{"formula": "LaAg4Zn", "sg": "F-43m, #216", "case": "Li at the Ag position, 1 of 16 replaced", "xc": "r²SCAN+rVV10", "density of states within about 0.4 eV of the Fermi energy [states/eV per atom]": 0.433}
{"formula": "TaNbN2", "sg": "P-3m1", "case": "neutral N vacancy, 36-atom cell", "xc": "PBEsol", "density of states within about 0.4 eV of the Fermi energy [states/eV per atom]": 0.371}
{"formula": "MgCd2S3", "sg": "P-3m1, #164", "xc": "r2SCAN", "E_form [eV/atom]": -1.02}
{"formula": "Hf3Fe2Ni", "sg": "P4/mmm, #123", "case": "Pt at the Ni position, 1 of 4 replaced", "xc": "HISS", "remark": "doubtful: the average over energy may be far from the value at the Fermi level itself, and can even change the other way", "density of states within about 0.4 eV of the Fermi energy [states/eV per atom]": 0.367}
{"formula": "Al7P4As3", "sg": "Cm, #8", "case": "neutral vacant Al site (site 4 of 7), 42-atom simulation cell", "xc": "LDA", "remark": "doubtful: the moment doesn't fit the electron count, so bands are partly filled on this k-mesh", "total spin magnetic moment of the cell [Bohr magnetons]": 2.538, "largest atomic spin magnetic moment [Bohr magnetons]": 0.531}
{"formula": "Ga5AlP4As2", "sg": "Pm, #6", "case": "Si at the P position (site 1 of 4), 1 of 8 replaced", "xc": "WC", "remark": "doubtful: it includes the strain energy of another functional's geometry", "energy of substitution [eV]": 1.69}
{"formula": "Cd4Mg3ZnO8", "sg": "P1, #1", "xc": "r2SCAN", "excess enthalpy over a mechanical mixture of Cm CdZnO2 and Cm CdMgO2 [meV atom⁻¹]": -0.783}
{"formula": "Ru3Co", "sg": "P63/mmc, #194", "case": "(10-10) facet, 9.1 Å thick film", "xc": "mBEEF", "magnetization M [μ_B/atom]": 0.52}
{"formula": "In2Sn5", "sg": "Immm", "xc": "HSEsol", "density of states within about 0.2 eV of the Fermi energy [states/eV per atom]": 0.433}
{"formula": "Ni3AgCu2Sn2", "sg": "P-4m2, #115", "case": "neutral Ag-on-Cu antisite defect, pure-element reservoirs, 32-atom supercell", "xc": "HSE06", "remark": "doubtful: it includes the strain energy of another functional's geometry", "energy of formation [eV]": 0.51}
{"formula": "TiCoNiZn", "sg": "F-43m, #216", "xc": "SevenNet-l3i5 (machine-learned potential)", "lowest optical phonon frequency at Γ (imaginary shown as negative) [cm⁻¹]": 117.9}
{"formula": "Y5RhAu4", "sg": "P4/mmm", "case": "(110) surface, 9.9 Å film", "xc": "LDA", "remark": "doubtful: it includes the strain energy of another functional's geometry", "E_surf [J/m²]": 1.37}
{"formula": "Co", "sg": "Fm-3m", "measured": "volume = 11.17 Å³/atom (diffraction)", "xc": "PBEsol", "volume [Å³ per atom]": 10.4}
{"formula": "VFeIrRh", "sg": "I-4m2, #119", "case": "neutral Fe-on-Rh antisite defect, pure-element reservoirs, 32-atom supercell", "xc": "PBEsol", "remark": "doubtful", "energy of formation [eV]": 0.54}
{"formula": "AuInBi", "sg": "P63mc, #186", "case": "(11-20) facet, 9.0 Å thick film", "xc": "rev-vdW-DF2", "density of states within about 0.2 eV of the Fermi energy [states/eV per atom]": 0.358}
{"formula": "BaPtIn5", "sg": "P4/mmm, #123", "case": "neutral vacant Ba site, pure-element reservoirs, 28-atom supercell", "xc": "r2SCAN", "energy of formation [eV]": 2.14}